First-principles data

Zn2ScSi [P4/mmm]; LDA; density of states N(E) averaged over approximately EF ± 0.2 eV 0.257 states/eV per atom; average band velocity magnitude at EF 8.465 10⁵ m/s
Ta2MoSi6 [C222]; PBEsol; mean atomic volume 14.0 Å³/atom
Ag3Rb2FrP2 [R-3m]; PET-MAD-S 1.6 (machine-learned potential); lowest zone-centre optic mode frequency (negative when imaginary) 40.32 1/cm
wurtzite ZnSe, [11-20], [1-100] shear strain component = +5.4%; HSE06; computed smallest valence-to-conduction band gap at the same k-point 2.334 eV; vs observed: unstrained ZnSe (wurtzite, P63mc): band gap = 2.8 eV (300 K, direct)
YAl2ScO6 [P1]; PBEsol; compression modulus 164 GPa
AlInAu2S2Se2 [C2], -1% isotropic strain within the (010) plane; PBEsol; lowest zone-centre optic mode frequency (negative when imaginary) 15.47 1/cm; average high-frequency dielectric constant 8.546; static refractive index n(0) averaged over directions 2.923
Ge4F4I3Br [Cm]; r²SCAN+rVV10; mean atomic volume 24.7 Å³/atom
Mg2AuN [R-3m]; PET-OMat-S (machine-learned potential); compression modulus 82 GPa
L12 Rh3Zr, +2.4% isotropic strain within the (111) plane; r²SCAN-L; mean atomic volume 16.0 Å³/atom; vs observed: unstrained Rh3Zr (Pm-3m): volume = 15.06 Å³/atom (diffraction)
ordered CaS0.25Se0.75 [P4/mmm]; LDA; mean atomic volume 23.7 Å³/atom
BiIn2Ni4Ti4Sb [I-4]; WC; reciprocal of the direction-averaged inverse hole effective mass 0.976 m₀
NiRh2Sb [I4/mmm]; PBEsol; stiffness matrix element C12 154.4 GPa; stiffness matrix element C13 197.8 GPa; stiffness matrix element C33 281.0 GPa; stiffness matrix element C44 104.0 GPa; maximum local spin moment 0.212 μ_B; νH 0.346